Calculated properties

Crystal & Space group & System & Method & Remark & Result & observed \\
\hline
SnGeSi14 & P-42m & - & WC & doubtful: the gap is so narrow that the bands may be inverted & electron effective mass 0.27 m0 & - \\
trigonal ordered MoSe1.5Te0.5 & P3m1 & -0.75% isotropic strain within the (0001) plane & r2SCAN & - & harmonic mean of the directional hole effective masses 1.176 m0 & - \\
tetragonal ordered Ge0.5Sn0.5TiS3 & P4/mmm & - & PBEsol & - & DOS near EF (about ±0.2 eV) 0.346 states/eV per atom & - \\
tetragonal SnSi2CO8 & P-4m2 & - & HSE03 & - & calculated band-gap energy 4.8 eV & - \\
rhombohedral SiC & R-3m & - & PBE0@PBE & - & calculated Eg^dir 3.296 eV & SiC (3C, F-43m): smallest direct gap = 5.8 eV (X5v-X1c critical point transition, assigned with band calculation, reflectivity) \\
orthorhombic Cu2NiMo2Ru3 & C222 & - & PBEsol & - & cell volume per atom 13 Å^3/atom & - \\
SiGe7 & P-43m & +1.6% biaxial strain in the (111) plane, other dimensions held & PET-OMAD-S (machine-learned potential) & - & strain energy Es 5.807 meV per atom; mean biaxial stress (tension positive) 2.486 GPa & - \\
α-quartz SiO2 & - & - & PBEsol & - & total-energy difference E − E_P41212 1.49 meV per atom & - \\
rhombohedral LuLaO3 & R-3c & - & revPBE & - & calculated Eg^dir 4.004 eV & LuLaO3 (Pnma): optical gap = 5.6 eV (at an unstated temperature, on a single crystal) \\
orthorhombic ordered GaP0.25As0.75 & Amm2 & - & PET-MAD-S 1.6 (machine-learned potential) & - & Debye temperature from elastic constants 341.5 K & - \\
orthorhombic Ta3CN2 & Amm2 & [100] axis strained uniaxially by +0.8% & PET-OMat-S (machine-learned potential) & - & strain energy Es 1.348 meV per atom; uniaxial stress (+ tensile, − compressive) 4.535 GPa & - \\
tetragonal Co2GeSi2 & I4/mmm & - & MACE-MPA-0 (machine-learned potential) & - & C44 33.77 GPa & - \\
Ag2SeP & R-3m & at 5 GPa & PBE & - & DOS near EF (about ±0.2 eV) 0.475 states/eV per atom; Fermi-surface average of vF 7.019 10⁵ m/s & - \\
C & Fd-3m & +1% biaxial strain in the (111) plane & non-SCC DFTB (tight binding) & - & strain energy Es 4.677 meV per atom; mean biaxial stress (tension positive) 12.86 GPa & - \\
tetragonal PbAl2Mn2Si & P4mm & FM & PBEsol & doubtful: it includes the strain energy of another functional's geometry & heat of formation 0.0 eV atom⁻¹ & - \\
Fe7Ge4 & P-6m2 & -0.5% biaxial strain in the (11-20) plane & PBE & - & cell parameter a 4.053 Å; c lattice constant 9.895 Å; crystallographic density Dx 8.003 g cm⁻³; average nearest-neighbor distance ⟨dNN⟩ 2.383 Å; shortest bond length from Ge to its first coordination sphere 2.338 Å; maximum first-shell Ge–neighbour separation r_max 2.686 Å & - \\